Crystal & Space group & Case & Method & Formation energy [eV per atom] & observed \\
\hline
LaPt2Cu3 & P6/mmm, hexagonal & - & r2SCAN & -0.57 & - \\
RbLiB2O4 & P21 & - & r2SCAN & -2.45 & - \\
LiNiO2 (lithium nickel oxide) & C2, monoclinic & - & r2SCAN & -1.55 & LiNiO2 (R-3m): formation enthalpy = -593.2 kJ/mol (powder, 298 K, high-temperature oxide melt drop solution calorimetry) \\
KMnCrCl6 & P312, trigonal & - & PBE & -1.36 & - \\
LuAl(BO3)2 & C2, monoclinic & - & r2SCAN & -3.09 & - \\
Ca3Mn4N7 & P1, triclinic & - & r2SCAN & -0.72 & - \\
LuUAl4 & F-43m, cubic & - & PBE & -0.23 & - \\
NaNi3O6 & Cm, monoclinic & - & r2SCAN+rVV10 & -1.20 & - \\
GaCrS3 & Fddd, orthorhombic & - & PBE & -0.66 & - \\
Cd(OH)2·H2O & Pmn21, orthorhombic & - & r2SCAN+D3 & -1.13 & - \\
NaCaVF5 & C2/m, monoclinic & - & r2SCAN+U & -3.41 & - \\
Mn2Fe6S11 & C2 & - & r2SCAN & -0.61 & - \\
OsO2 (osmium dioxide) & Pmn21, orthorhombic & - & r2SCAN & -0.96 & OsO2 (P42/mnm): formation enthalpy = -295.8 kJ/mol (298.15 K, solid-electrolyte emf with DSC heat capacity) \\
SrHgO2 & P63/mmc & - & r2SCAN+rVV10 & -1.88 & - \\
CoSbO4 & P2/c, monoclinic & - & r2SCAN+U & -1.42 & - \\
NiFeO2F & P-1, triclinic & - & r2SCAN+rVV10 & -1.74 & - \\
Co2O2(SO4)·3H2O & P-1, triclinic & - & r2SCAN+rVV10 & -1.21 & - \\
MgTiS2Cl2 & P-3m1, trigonal & - & HSEsol & -1.75 & - \\
BaCa2Br6 & P-31m & - & PBE & -2.10 & - \\
FeAsSe & P21/c & - & r2SCAN & -0.23 & - \\
Mg2(OH)3Cl & Pmn21 & - & r2SCAN+rVV10 & -1.97 & (Mg(OH)2)3MgCl2 (phase not stated): formation enthalpy = -3462.2 kJ/mol (298 K) \\
LiTa2WB6 & P-1, triclinic & - & PBE & -0.53 & - \\
URhSi & Pnma, orthorhombic & no spin & r2SCAN & -0.73 & - \\
TiNiAl & Cmcm, orthorhombic & - & r2SCAN & -0.55 & - \\